Computed values

## tetragonal perovskite lead titanate
PBE results
volume per atom: 14 Å³/atom
expt.: volume 12.67 Å³/atom (158 K, diffraction)

## ordered FeTe0.5Se0.5 (R-3m)
PBEsol results
remark: doubtful
volume per atom: 16 Å³/atom

## Al2 C3 Ti5 (R-3m)
r2SCAN results
density of states within about 0.2 eV of the Fermi energy: 0.308 states/eV per atom

## A15 Cr3Ir
PBE results
remark: doubtful; without LO-TO splitting
highest optical phonon frequency at Γ: 250 cm-1

## Na2GeO3 (sodium germanate) (Cmc2_1), (001)-plane biaxial strain: +1.5%
r2SCAN results
remark: doubtful
directional harmonic mean hole mass ⟨1/m_h*⟩⁻¹: 3.388 mₑ

## C1 Eu1 Se1 Zn2 (P3m1)
MACE-MPA-0 (machine-learned potential) results
Hill-averaged shear modulus G_H: 35.52 GPa
Young's modulus (Voigt–Reuss–Hill average): 92.23 GPa
C11: 119.9 GPa
C12: 49.00 GPa
C13: 55.87 GPa
C33: 125.4 GPa

## TiO2, sheet
PBE results
directional harmonic mean hole mass ⟨1/m_h*⟩⁻¹: 2.137 mₑ

## Ca1 Mg1 O2 (R-3m), (11-20)-plane biaxial strain: +2%
HSE06@PBE results
calculated VBM–CBM gap: 5.9 eV